Calculated properties

Within MACE-MPA-0 (machine-learned potential), a Pd substitutional (11-fold site) in hexagonal Ti (P6/mmm, #191) (on 1 of 36 sublattice sites) is found to have an energy of substitution of -0.92 eV.
Within HISS, a Sb substitutional on Si in tetragonal hafnium iron nickel silicide HfFeNiSi<sub>2</sub> (I-4m2, #119) (on 1 of 10 sublattice sites) is found to have an average DOS within approximately ±0.4 eV of the Fermi level of 0.280 states/eV per atom.
Within DFT-LDA, a neutral N vacancy (next to 6 In) in cubic yttrium indium nitride YIn<sub>3</sub>N<sub>4</sub> (Pm-3m, #221) (supercell size: 32 atoms) is found to have an average DOS within approximately ±0.4 eV of the Fermi level of 0.130 states/eV per atom.
Within r2SCAN meta-GGA, Ag9BS6 (P1) is found to have a length of lattice vector a of 7.466 Å, a cell parameter along the b axis of 7.470 Å and a c lattice constant of 7.486 Å.
a tetragonal NiLaGeN(100) slab (P4/nmm, #129) (3.8 Å slab) was studied in r2SCAN+rVV10, where its average DOS within approximately ±0.2 eV of the Fermi level equals 0.203 states/eV per atom.
The (110) surface of Y2Sb (Pnma) (7.6 Å film) was studied in AM05, where its average DOS within approximately ±0.2 eV of the Fermi level equals 1.379 states/eV per atom.
Within r2SCAN meta-GGA, the (010) face of monoclinic Y<sub>2</sub>Rh<sub>2</sub>Zn intermetallic (C2/c, #15) (5.3 Å slab) is found to have a calculated band gap of 0.00 eV.
An In substitutional on Al (site 1 of 2) in tetragonal Hf<sub>12</sub>TiAl<sub>3</sub> intermetallic (P4/mmm, #123) (on 1 of 6 sublattice sites) was studied in r2SCAN meta-GGA, where its average DOS within approximately ±0.4 eV of the Fermi level equals 0.934 states/eV per atom.
Within DFT (PBEsol), a (11-20) film of RbBS2 (about 8 Å thick, with Na for the outermost Rb) is found to have a mean nearest-neighbour distance of 2.089 Å, a separation of the outermost nuclei along the surface normal of 6.750 Å and a substituent–host NN distance in the slab of 2.796 Å.
A Sn substitutional on Ga (next to 8 Ga and 4 Mn) in tetragonal Mn<sub>2</sub>Ga<sub>3</sub> intermetallic (P4/m, #83) (on 1 of 18 sublattice sites) was studied in PBEsol+DMFT, where its largest persistent d-electron local moment in the paramagnet equals 2.988 Bohr magnetons and its largest instantaneous d-shell moment m<sub>inst</sub> equals 3.270 Bohr magnetons.
orthorhombic Sc<sub>2</sub>SbSe (Pmmn, #59) was studied in r2SCAN meta-GGA, where its volume equals 23.5 Å³ per atom.
When BiNiSc (F-43m) is measured, a = 6.19 Å (half-Heusler (MgAgAs type), single crystal, X-ray diffraction). Within r2SCAN meta-GGA, half-Heusler BiNiSc (F-43m, #216) is found to have a length of lattice vector a of 6.209 Å.
Al2C (P63/mmc) was studied in rVV10 (remark: doubtful: it includes the strain energy of another functional's geometry), where its heat of formation equals -0.04 eV/atom.
trigonal nickel gold indium antimonide Ni<sub>2</sub>AuInSb (P3m1, #156) was studied in MACE-MPA-0 (machine-learned potential) (remark: without LO-TO splitting), where its ω<sub>max</sub>(Γ) equals 201 cm⁻¹.
a tetragonal titanium palladium aluminum antimonide Ti<sub>2</sub>Pd<sub>2</sub>AlSb(110) slab (I-42d, #122) (6.4 Å slab) was studied in r2SCAN meta-GGA, where its mean nearest-neighbour distance equals 2.536 Å, its geometric slab thickness excluding atomic radii equals 4.682 Å and its minimum nearest-neighbour distance equals 2.463 Å.
tetragonal barium ruthenium zinc phosphide BaRuZnP (P4/nmm, #129) was studied in PET-OMAD-S (machine-learned potential), where its bulk modulus K equals 50 GPa.